| crystal | symmetry | method | result | experiment |
|---|---|---|---|---|
| Na5Al3F14 | P4/mnc | r²SCAN | 3p orbital population per Al atom (occupied states) 0.5; Al 3p-band center vs. VBM (occupied states) -3.37 eV; 2p orbital population per F atom (occupied states) 5.7; F 2p-band center vs. VBM (occupied states) -1.72 eV | - |
| K3Na(SeO4)2 | C2/c | r2SCAN shifted to the HSE06 gap | n∞ 1.60; high-frequency dielectric constant ε∞ 2.57; index of refraction at 589 nm 1.62; zero-frequency electronic birefringence Δn(0) 0.015; Δn at 589 nm 0.015; Abbe number 59 | - |
| Hf2Rh2BiSb | Pm | r²SCAN | 6p orbital population per Bi atom (occupied states) 3.5; Bi 6p-band center vs. VBM (occupied states) -3.47 eV; 5s orbital population per Sb atom (occupied states) 1.5; Sb 5s-band center vs. VBM (occupied states) -10.26 eV; 5p orbital population per Sb atom (occupied states) 3.6; Sb 5p-band center vs. VBM (occupied states) -3.63 eV | - |
| La2AgAuGe2 | P3m1 | r²SCAN | optical dielectric constant (real part, 633 nm) -1.4; imaginary part of the dielectric constant at a wavelength of 633 nm 18 | - |
| Hf2CS | R3m | r²SCAN | resistivity × MFP, worst axis 119 ×10⁻¹⁶ Ω m² | - |
| Ti2Pd3Au4 | C2/m | r²SCAN | electronic density of states N(EF) with SO coupling 0.40 per eV per atom | - |
| Sr2PtCu3As4 | P-4m2 | r²SCAN | width of the hyperbolic frequency range 0.00 eV; interband ε2 averaged over 800–2500 nm 30 | - |
| LaY2Te4 | Cmcm | r2SCAN+rVV10 | optical absorption per unit volume of a small spherical particle in water between 400 and 700 nm 3.5 μm²/μm³; optical absorption per unit volume of a small spherical particle in water between 700 and 1350 nm 7.7 μm²/μm³ | - |
| CuZn3Ga | Cmcm | r²SCAN | magnitude of CQ(Ga) 26.1 MHz; Ga NQR frequency ν_NQR (highest line) 14.0 MHz | - |
| VMnFe2 | P4/mmm | r²SCAN | ε2 at 0.5 eV excluding the intraband (Drude) term 40; ε2 at 0.75 eV excluding the intraband (Drude) term 49; ε2 at 1 eV excluding the intraband (Drude) term 60; ε2 at 1.25 eV excluding the intraband (Drude) term 36; ε2 at 1.5 eV excluding the intraband (Drude) term 28; ε2 at 2 eV excluding the intraband (Drude) term 28 | - |
| CaMgPt2Ge2 | P-3m1 | r²SCAN | electric field gradient (EFG) Vzz at calcium nuclei -0.66 ×10²¹ V/m²; asymmetry parameter η of the Ca EFG tensor 0.00; magnitude of CQ(Ca) 0.654 MHz; Ca NQR frequency ν_NQR (highest line) 0.140 MHz; electric field gradient (EFG) Vzz at magnesium nuclei 0.84 ×10²¹ V/m²; asymmetry parameter η of the Mg EFG tensor 0.00 | - |
| HfTi2Rh3 | P4/mmm | r²SCAN | unscreened Drude plasma energy 3.86 eV; lowest bare plasma energy over all polarisations 2.75 eV; lowest volume plasmon energy Ep 11.06 eV; solar absorptance of an opaque sample 43 %; T_vis of a 10 nm film 25 %; width of the hyperbolic frequency range 0.00 eV | - |
| HfZr2Ni2Pd2As4 | Pm | r²SCAN | resistivity × MFP, worst axis 207 ×10⁻¹⁶ Ω m² | - |
| BaSrPt4Sn2 | P-6m2 | r²SCAN | optical absorption per unit volume of a small spherical particle in water between 400 and 700 nm 31 μm²/μm³; optical absorption per unit volume of a small spherical particle in water between 700 and 1350 nm 3.0 μm²/μm³ | - |
| RbPbCuF6 | Imma | r²SCAN | hole effective mass along the b axis 1.1 m_e; a-axis hole effective mass 4.5 m_e; hole eff. mass (c direction) 11 m_e | - |
| MnB4 | Pnnm | r²SCAN | log-log slope of magnetic moment versus volume 1.80; bulk modulus under hydrostatic loading 273 GPa | MnB4 (monoclinic, Peierls-distorted, P21/c): bulk modulus = 254 GPa (synchrotron powder X-ray diffraction in diamond anvil cell) |